[GGA-PBEsol] VSnSe4, atomically thin sheet: work function = 5.42 eV
[AM05] Pb3SnTe4 [P4/mmm], -1.2% biaxial strain in the (001) plane: volume = 32.8 Å³ per atom
[GGA-PBEsol] SnC3 [P-4m2, No. 115]: calculated smallest direct gap = 0.556 eV
[PET-MAD-S 1.6 (machine-learned potential)] W2MoO9 [Cmmm], -1% biaxial strain in the (001) plane: volume = 14.6 Å³ per atom
[GGA-PBEsol] Fe2GeS2Se [Pc], -0.8% uniaxial strain along [001]: volume = 14.0 Å³ per atom
[TPSS] L12 titanium trialuminide: volume = 15.5 Å³ per atom
[GGA-PBEsol] 2H-silicon: shear modulus (Hill average) = 60.42 GPa, Young's modulus (Hill average) = 149.2 GPa, elastic constant C11 = 185.0 GPa, elastic constant C12 = 54.61 GPa, elastic constant C13 = 38.50 GPa [observed: Si (Fd-3m): shear modulus 66.2 GPa, Young's modulus 163 GPa (single crystal, listed for {111} crack plane)]
[GGA-PBE] Na2In2S3 [C2/m, No. 12]: formation energy = -0.83 eV per atom
[DFT-LDA] Ga2BAl3N6 [P31m, No. 157], biaxial ε_∥ = +2%, (0001) plane: calculated band gap = 3.01 eV
[CHGNet 0.3.0 (machine-learned potential)] PbTe [P63/mmc], -3% biaxial strain in the (0001) plane: volume = 34.7 Å³ per atom [observed: unstrained PbTe (Fm-3m): volume 33.36 Å³/atom (120 K, diffraction)]
[GFN1-xTB (tight binding)] GeSi6C7 [R3m, No. 160], same cell size and shape as SnSi6C7: mean electron effective mass = 0.65 electron masses
[GGA-PBEsol] hcp Ru [P63/mmc], at 2 GPa: density of states within about 0.2 eV of the Fermi level = 0.785 states/eV per atom, mean Fermi velocity = 6.641 10⁵ m/s, melting point = 2796 K [observed: Ru (cph, P63/mmc) at ambient pressure: melting point 2310 °C]